Calculations on Li4AgInPb2 (R-3m) with PET-OMat-S (machine-learned potential) yield an elastic modulus C44 of 12.45 GPa.
With PBE+U, we obtain for trigonal Tl6Ti2VF18 (P-3m1) an average volume per atom of 20.4 Å³ per atom.
Calculations on monoclinic GeSiN2O (Cm) (-3.6% equibiaxial strain in (001)) with AM05 yield an average volume per atom of 12.3 Å³ per atom.
With r²SCAN, we obtain for orthorhombic KMnF3 (Imma) a largest local spin magnetic moment μ_spin of 4.590 μ_B. Measurements on KMnF3 (Pnma) find an ordered moment of 4.8 μB (for Mn, 10 K, neutron powder diffraction).
With GGA-PBE, we obtain for trigonal GaAlN2 (P3m1) (+3% equibiaxial strain in (0001)) an orientationally averaged effective hole mass (harmonic average) of 0.576 m₀.
With GGA-PBEsol, we obtain for tetragonal Sr2PH (P4/mmm) (in the unit cell of Sr2AsH) a computed energy band gap of 0.00 eV.
Calculations on orthorhombic BaPbSn2O6 (Amm2) (+0.8% equibiaxial strain in (001)) with HSE06@PBE yield a computed lowest direct bandgap of 2.775 eV.
Calculations on tetragonal TiTa2Nb2Ru5 (P4/mmm) (P = 5 GPa) with r²SCAN yield an average DOS within approximately ±0.2 eV of the Fermi level of 0.819 states/eV per atom.
Calculations on monoclinic W3Mo2CrN6 (C2/m) (+1.2% equibiaxial strain in (001)) with GGA-PBE yield a net spin moment of 0.18 Bohr magnetons per atom.
Calculations on cubic Co3Fe (Pm-3m) (in the unit cell of Pt3Fe) with SevenNet-l3i5 (machine-learned potential) yield a compression modulus of 88 GPa.
Calculations on Cd2STe (P3m1) (+1% biaxial strain in the (0001) plane) with LDA yield a strain energy per atom of 1.509 meV/atom and an average in-plane stress (σxx + σyy)/2 (tensile > 0) of 0.830 GPa.
With GGA-PBEsol, we obtain for hexagonal Cu3O2Se (P-6m2) (P = 5 GPa) an average volume per atom of 12.8 Å³ per atom.